Computed values

At the PBE+D3 level, wurtzite CdS (space group #186) (ε_[0001] = +1.2%, uniaxial) shows a V/N of 25.3 Å³/atom. Measurements on unstrained CdS (P63mc) find a volume of 25.12 Å³/atom (diffraction).
At the r2SCAN level, AlB2-type HfB2 (space group #191) ((0001)-plane biaxial strain: +2.4%) shows a density of states within about 0.2 eV of the Fermi energy of 0.106 states/eV per atom, an elastic strain energy of 20.90 meV per atom and a mean biaxial stress (tension positive) of 13.61 GPa.
According to PBE, Hf2GeO6 (space group Immm) has a ΔEf of -2.59 eV/atom.
At the PBE level, Pt5CdAs (space group #123) shows a density of states within about 0.2 eV of the Fermi energy of 0.444 states/eV per atom.
According to CHGNet 0.3.0 (machine-learned potential), LaRu2P2 (space group I4/mmm) (+1.2% biaxial strain in the (110) plane) has an elastic strain energy of 1.806 meV per atom and a mean biaxial stress (tension positive) of 1.089 GPa.
According to LDA, a nanosheet of TaNbMo2Se8 (-0.75% in-plane uniaxial strain perpendicular to the shortest lattice vector) has a density of states within about 0.2 eV of the Fermi energy of 0.626 states/eV per atom.
According to PBE+D4, Al2PAs (space group #160) (ε_[11-20] = +0.75%, uniaxial) has a V/N of 21.6 Å³/atom.
According to PBEsol, CdPbTe2 (space group #115) has a me* of 0.23 m_e.
According to MACE-MPA-0 (machine-learned potential), Y2TaNbO8 (space group C2) (-2.25% biaxial strain in the (100) plane) has an elastic strain energy of 11.16 meV per atom and a mean biaxial stress (tension positive) of -6.566 GPa.
At the LDA level, Ca3Al (space group #225) shows an elastic constant C44 of 26.42 GPa, a ν_VRH of 0.269, an aggregate compressional wave velocity VP of 4.877 km/s, a transverse sound velocity vt of the polycrystalline aggregate of 2.740 km/s and a θD from elastic constants of 293.8 K.
According to MACE-MPA-0 (machine-learned potential), KCo2Al9 (space group #191) has a bulk modulus B of 71 GPa.
According to mBJ, grattarolaite (Fe3PO7) ((0001)-plane biaxial strain: +1.2%) (remark: not the ground state) has a largest single-site spin moment (m_max) of 4.183 μB. Experiment gives unstrained Fe3PO7 (rhombohedral, R3m) an ordered moment of 4.14 μB (for Fe, neutron powder diffraction).